Computed values

crystal & space group & case & method & remark & result & experiment \\
\hline
pyrite-type RuTe$_2$ & - & biaxially strained by +3% in the (001) plane & PET-OMat-S (machine-learned potential) & without LO-TO splitting & highest-frequency Γ mode without LO–TO splitting 210 cm⁻¹ & unstrained RuTe2 (Pa-3): highest zone-centre phonon = 247 cm⁻¹ (single crystal, 80 K, far-infrared reflectance peak) \\
rhombohedral GeS$_3$Sr & R3m & - & DFT (PBEsol) & doubtful: the gap is so narrow that the bands may be inverted & hole effective mass m$_h$* harmonically averaged over directions 0.865 m₀ & - \\
KLiCoF4 & P63 & - & PBE+U & - & volume per atom 17.4 Å³ per atom & - \\
hexagonal diamond Si & P6$_3$/mmc & +2.4% uniaxial strain parallel to [1$\bar{1}$00] & DFT (PBE) & - & strain energy 5.906 meV per atom; uniaxial stress (tension positive) 3.848 GPa & - \\
cubic AuLi$_2$Sn & F$\bar{4}$3m & biaxially strained by -1.2% in the (111) plane & r2SCAN meta-GGA & - & volume per atom 16.7 Å³ per atom & unstrained AuLi2Sn (F-43m): volume = 16.68 Å³/atom (diffraction) \\
cubic As$_4$Cu$_3$Mg$_3$ & P$\bar{4}$3m & biaxially strained by +2% in the (001) plane & revPBE+D3(BJ) & - & N(E) within ~0.2 eV of E$_F$ 0.513 states/eV per atom & - \\
rhombohedral CGe$_2$Si & R3m & - & GFN1-xTB (tight binding) & - & volume per atom 17.1 Å³ per atom & - \\
B2 RhAl & Pm-3m & - & r2SCAN meta-GGA & - & N(E) within ~0.2 eV of E$_F$ 0.235 states/eV per atom; mean magnitude of the group velocity on the Fermi surface 6.135 10⁵ m/s; unscreened plasma energy averaged over polarisation directions 4.962 eV; orientation-averaged ρλ product 17.50 10⁻¹⁶ Ω m² & - \\
PtCu2NiSi4 & Pm & - & DFT (PBE) & - & ⟨d⟩ from the Cu site to its 10 NNs 2.589 Å & - \\
trigonal Al$_6$AsP$_5$ & P3m1 & - & HSE06@PBE & - & theoretical VBM–CBM gap 1.97 eV & - \\
Cd4S3Se & P3m1 & at 3 GPa & DFT (PBEsol) & - & theoretical minimum direct band gap 0.771 eV & - \\
monoclinic CoGePtSi & Pm & - & DFT (PBE) & - & N(E) within ~0.2 eV of E$_F$ 0.229 states/eV per atom & - \\
MgNb3 & Pm-3n & +2% biaxial strain in the (001) plane, other dimensions held & DFT (PBEsol) & - & N(E) within ~0.2 eV of E$_F$ 1.478 states/eV per atom; strain energy 10.43 meV per atom; half-trace of the in-plane stress tensor (compression negative) 5.016 GPa & - \\
Bi$_3$SSb$_3$Se$_2$Te$_6$ & - & isolated sheet, uniaxial ΔL/L$_0$ = +1.5% along the in-plane direction orthogonal to a shortest lattice vector & DFT (PBE) & doubtful & ionization potential (IP) 5.88 eV & - \\
orthorhombic FeO$_6$Sc$_2$Ti & Amm2 & - & MACE-MPA-0 (machine-learned potential) & - & arithmetic mean of the Voigt and Reuss shear moduli 24.11 GPa; Hill-averaged Young's modulus 66.73 GPa; VRH Poisson's ratio 0.384; aggregate compressional wave velocity V$_P$ 6.746 km s⁻¹; transverse acoustic velocity v$_T$ in polycrystalline form 2.928 km s⁻¹; Debye temperature from elastic wave velocities 382.2 K & - \\
3C-CSi & - & +1.2% uniaxial strain parallel to [001] & HSE06@PBE & - & theoretical minimum direct band gap 5.764 eV & unstrained CSi (3C, F-43m): smallest direct gap = 6.0 eV (298 K) \\
Zn2Cd2O3S & P4/mmm & - & MACE-MPA-0 (machine-learned potential) & - & elastic tensor component C$_{44}$ 29.25 GPa & - \\
alpha-Ga$_4$GeO$_8$ & - & biaxially strained by -1% in the (010) plane & MACE-MPA-0 (machine-learned potential) & - & strain energy 1.889 meV per atom; half-trace of the in-plane stress tensor (compression negative) -2.699 GPa & - \\
Nb3Sn & Pm-3m & -1.5% biaxial strain in the (111) plane & SevenNet-l3i5 (machine-learned potential) & - & volume per atom 19.0 Å³ per atom & unstrained Nb3Sn (Pm-3n): volume = 18.42 Å³/atom (diffraction) \\
tetragonal B$_2$MnW$_2$ & P4/mbm & - & DFT (PBE) & - & N(E) within ~0.2 eV of E$_F$ 0.463 states/eV per atom; spin polarisation of the electronic states near the Fermi level 10.55 %; largest single-site spin moment (m$_{max}$) 1.742 μB & - \\
TiNbVN3 & Imm2 & - & DFT-LDA & - & distance from Ti to its farthest first-shell neighbor 2.107 Å & - \\
tetragonal C$_5$Ta$_4$V & I4/mmm & +3% uniaxial strain parallel to [100] & PET-OMAD-S (machine-learned potential) & - & strain energy 10.51 meV per atom; uniaxial stress (tension positive) 10.77 GPa & - \\
hexagonal Na3Sb & P63/mmc & -0.8% biaxial strain in the (0001) plane & PET-OMAD-S (machine-learned potential) & - & strain energy 0.649 meV per atom; half-trace of the in-plane stress tensor (compression negative) -0.460 GPa & - \\
Na2BiNbO6 & R3 & on the lattice of Na2TaNbO6 & DFT (PBEsol) & - & conduction-band effective mass 0.51 m₀ & - \\